Computed values

BaAl2HfO6 (I-42m)
functional: PBE0@PBE
calculated smallest direct gap: 5.859 eV

SrPbNb2O6 (P4/mmm)
functional: PBEsol
density of states within about 0.2 eV of the Fermi level: 0.313 states/eV per atom

Nb3Mo3Al2 (R32), ε_biax = -2% in the (0001) plane
functional: rSCAN
density of states within about 0.2 eV of the Fermi level: 0.924 states/eV per atom

ZrRuN2 (R-3m)
functional: r²SCAN
calculated smallest direct gap: 0.947 eV

FeCl3, sheet
functional: PBE
ionization potential: 7.33 eV

LaCrTeO6 (P-31c), uniaxial strain ∥ [11-20]: +1.5%
functional: r²SCAN
largest spin moment on one atom: 2.830 μB
energy relative to the unstrained cell: 1.500 meV/atom
uniaxial stress, positive in tension: 2.532 GPa

Li4Fe4As3Bi (P4mm), -2.4% uniaxial strain along [001]
functional: MACE-MPA-0 (machine-learned potential)
volume: 15.3 Å³/atom

CoRhAl (P3m1)
functional: SevenNet-0 (machine-learned potential)
volume: 13.5 Å³/atom

InAl3O6 (R3)
functional: PBE
electron effective mass: 0.37 m_e

Rh (Fm-3m)
functional: PBE
density: 12.16 g/cm³
lattice constant a: 3.830 Å
mean distance from the Rh site to its 12 nearest neighbours: 2.708 Å
measured: density = 12.3 g/cm³ (293 K), a = 3.8 Å (fcc, 298 K)

ordered AlP0.5As0.5 (P3m1)
functional: PBE+D3(BJ)
volume: 21.5 Å³/atom

ordered WSe1.25Te0.75 (Cm), shear strain of +5.4% between the [100] and [010] directions
functional: PBE+D3(BJ)
remark: doubtful
hole mass (harmonic mean over directions): 1.102 m_e

CdS (P63mc)
functional: PBEsol
volume: 24.8 Å³/atom
measured: CdS (F-43m): volume = 24.81 Å³/atom (diffraction)

CuAu-ordered In0.5Ga0.5P
functional: MACE-MPA-0 (machine-learned potential)
formation energy: -0.31 eV/atom

TiTaSiGe (Pmn21)
functional: r²SCAN
density of states within about 0.2 eV of the Fermi level: 0.564 states/eV per atom

ordered Ge0.5Si0.5O2 (P21), +1.5% biaxial strain parallel to (001), zero out-of-plane strain
functional: PBEsol
electron effective mass: 0.58 m_e

InAlO3 (R32), uniaxial strain ∥ [1-100]: +0.75%
functional: PET-MAD-S 1.6 (machine-learned potential)
energy relative to the unstrained cell: 0.496 meV/atom
uniaxial stress, positive in tension: 2.026 GPa

H2ZrWO6 (R-3)
functional: PBEsol
density: 6.807 g/cm³
mean distance to the nearest neighbour: 1.560 Å
lattice constant a: 4.668 Å
lattice constant c: 14.47 Å
mean distance from the Zr site to its 6 nearest neighbours: 2.106 Å

KSnP (P63mc), on the lattice of KSnAs
functional: PBEsol
calculated smallest direct gap: 0.586 eV

InVP2Br2 (P-6m2), -1% uniaxial strain along [1-100]
functional: PBE+D3(BJ)
density of states within about 0.2 eV of the Fermi level: 0.577 states/eV per atom
energy relative to the unstrained cell: 0.405 meV/atom
uniaxial stress, positive in tension: -0.540 GPa

Sr4CuNiO6 (Cmcm)
functional: PBE+U
largest spin moment on one atom: 1.350 μB

Sr2HfTiO6 (I4/m), ε_biax = -0.5% in the (001) plane
functional: PBEsol
energy relative to the unstrained cell: 0.736 meV/atom
mean in-plane stress, positive in tension: -1.613 GPa

ordered Si0.5Sn0.5 (R-3m), +2% biaxial strain parallel to (11-20), zero out-of-plane strain
functional: PBEsol
lowest optical phonon at the zone centre (negative if imaginary): 54.24 cm⁻¹

Ge2TiZrO6 (P4/mmm)
functional: r²SCAN
formation energy: -2.15 eV/atom